First-principles data

When NiMn (P4/mmm, #123) is calculated with LAK, the magnetic moment per atom is 0.05 Bohr magnetons per atom.
As measured, ZnSe (F-43m) has a Poisson's ratio of 0.29, a longitudinal speed of sound of 4.58 km/s, a transverse speed of sound of 2.46 km/s and a Debye temperature of 289 K (calorimetric, low-temperature heat capacity). We ran DFT-PBE on hexagonal ZnSe and found that its elastic stiffness c33 is 110.3 GPa, its elastic stiffness c44 is 22.32 GPa, its Poisson's ratio (Voigt–Reuss–Hill average) is 0.297, its polycrystalline P-wave velocity is 4.269 km/s, its aggregate shear-wave velocity VS is 2.292 km/s and its Debye characteristic temperature from elastic data is 264.8 K.
Experimentally, Cs2PtCl6 (Fm-3m) has an optical gap of 2.16 eV (powder). When vacancy-ordered double perovskite Cs2PtCl6 (Fm-3m) is calculated with SCAN, the calculated minimum direct energy gap is 2.420 eV.
When LuGa2AlO6 (Cm) is calculated with DFT-PBE (remark: doubtful), the reciprocal of the direction-averaged inverse hole effective mass is 2.622 m_0.
When Mg₃SeTe₂ (C2/m, #12) is calculated with DFT-r2SCAN, the volume is 24.3 Å3/atom.
When SnZnO₂ (P-6m2, #187) is calculated with DFT-r2SCAN (remark: doubtful: it includes the strain energy of another functional's geometry), the formation energy from the elements is -0.97 eV/atom.
We ran PBE+U on Hf₉MnO₂₀ (C2/m, #12) and found that its a is 14.50 Å, its unit-cell parameter b is 6.820 Å, its cell parameter along the c axis is 7.537 Å and its lattice parameter β (conventional cell) is 93.00 °.
When HfWO₅ (Pm, #6) (+3.6% shear strain between [010] and [001]) is calculated with DFT-PBEsol, the reciprocal of the direction-averaged inverse hole effective mass is 2.153 m_0, the energy difference ΔE with respect to the unstrained lattice is 2.395 meV per atom and the tangential stress is 1.680 GPa.
We ran DFT (LDA) on CoNiGeSi (Pm, #6) and found that its mean density of states in a window of roughly ±0.2 eV centred on EF is 0.369 states/eV per atom.
When PtTi (P4/mmm, #123) (on the lattice of PtFe) is calculated with DFT-PBEsol, the mean distance to the closest neighbouring atom is 2.625 Å and the Ti-site bond length averaged over the 10 nearest neighbours is 2.640 Å.
When Mo2Re (Fmmm) (-1% biaxial strain in the (001) plane) is calculated with DFT-PBE, the mean density of states in a window of roughly ±0.2 eV centred on EF is 0.858 states/eV per atom and the average Fermi velocity is 6.755 10⁵ m/s.
When rock-salt GeSe (Fm-3m) (+1.5% biaxial strain in the (001) plane) is calculated with AM05, the energy difference ΔE with respect to the unstrained lattice is 5.286 meV per atom and the average of the two in-plane principal stresses (tension taken as positive) is 2.568 GPa.
When K₂CaNiF₆ (P4/mmm, #123) is calculated with PBE+U, the volume is 15.7 Å3/atom.
When Pb₂SnHfO₆ (R3m, #160) is calculated with MACE-MPA-0 (machine-learned potential), the formation energy from the elements is -2.14 eV/atom.
We ran DFT-PBE on TaNbO₅ (P2₁/m, #11) (-2.4% uniaxial strain along [010]) and found that its volume is 13.9 Å3/atom.
When MnPtPd₂Fe₄ (Pmmm, #47) is calculated with DFT-PBE, the density is 10.35 g/cm^3, the mean distance to the closest neighbouring atom is 2.654 Å, the a is 3.737 Å, the unit-cell parameter b is 3.848 Å, the cell parameter along the c axis is 7.656 Å and the Fe-site bond length averaged over the 12 nearest neighbours is 2.690 Å.
When Hf2S3O (P21) (+1.2% biaxial strain in the (001) plane) is calculated with HSE06@PBE, the calculated minimum direct energy gap is 2.606 eV.
In experiments on CoFe (Pm-3m), the saturation moment per atom is 2.35 μB (CuZn type, 0 K, ordered state). We ran DFT-r2SCAN on CsCl-type CoFe and found that its magnetic moment per atom is 2.42 Bohr magnetons per atom.
When Ni₅Au₃ (I4/mmm, #139) (-3% biaxial strain in the (110) plane) is calculated with DFT-PBE, the magnetic moment per atom is 0.28 Bohr magnetons per atom.
We ran DFT-PBEsol on W₂MoO₉ (P4/mmm, #123) and found that its mean density of states in a window of roughly ±0.4 eV centred on EF is 0.225 states/eV per atom.
We ran PET-OMat-S (machine-learned potential) on Ti₂CN (R-3m, #166) (+2.25% biaxial strain in the (0001) plane) and found that its energy difference ΔE with respect to the unstrained lattice is 16.27 meV per atom and its average of the two in-plane principal stresses (tension taken as positive) is 11.58 GPa.
When CuAu-ordered Ga₂AsP (P-4m2, #115) (-1.5% biaxial strain in the (001) plane) is calculated with PBE+D3(BJ), the volume is 21.3 Å3/atom.
When MgZnO2 (alloy, P63mc) is measured, the band gap is 4.5 eV (film). We ran GW (G₀W₀@PBE) on MgZnO₂ (P3m1, #156) (+3% biaxial strain in the (0001) plane) and found that its calculated minimum direct energy gap is 3.309 eV.
When Si₂GeO₆ (C2, #5) (+2.4% biaxial strain in the (001) plane) is calculated with DFT-r2SCAN, the volume is 13.5 Å3/atom.
We ran DFT-r2SCAN on In₂TeS (Fmmm, #69) (+1% biaxial strain in the (100) plane) and found that its a is 6.956 Å, its unit-cell parameter b is 11.87 Å, its cell parameter along the c axis is 11.89 Å, its density is 5.268 g/cm^3, its mean distance to the closest neighbouring atom is 2.826 Å and its min. S–1NN distance is 2.504 Å.
We ran GLLB-SC on GaAl2As3 (P3m1) and found that its reciprocal of the direction-averaged inverse hole effective mass is 0.197 m_0.
When TiW2 (Cmmm) (+1.5% biaxial strain in the (001) plane) is calculated with DFT-PBE, the a is 3.221 Å, the unit-cell parameter b is 13.67 Å, the cell parameter along the c axis is 4.444 Å, the density is 14.10 g/cm^3, the mean distance to the closest neighbouring atom is 2.738 Å and the min. Ti–1NN distance is 2.744 Å.
When In₃Al₃N₅P (P3m1, #156) (+0.8% biaxial strain in the (0001) plane) is calculated with PET-OMAD-S (machine-learned potential), the energy difference ΔE with respect to the unstrained lattice is 0.856 meV per atom and the average of the two in-plane principal stresses (tension taken as positive) is 1.262 GPa.
We ran rigid-ion Morse (force field) on Ba2SnTiO6 (Fm-3m) (+1% uniaxial strain along [001]) and found that its energy difference ΔE with respect to the unstrained lattice is 0.654 meV per atom and its uniaxial stress (tension positive) is 1.548 GPa.
When MnSiO₃ (R-3, #148) is calculated with DFT-PBEsol (remark: doubtful), the reciprocal of the direction-averaged inverse hole effective mass is 3.977 m_0.
Measurements on unstrained BaNi2P2 (I4/mmm) find a band gap of 0 eV (a metal, no gap). We ran PBEsol+SOC on BaNi₂P₂ (I4/mmm, #139) (+2% biaxial strain in the (001) plane, other dimensions held) and found that its calculated energy band gap is 0.00 eV.
We ran PET-OMat-S (machine-learned potential) on PtRuNi2Si4 (Pm) and found that its formation energy from the elements is -0.57 eV/atom.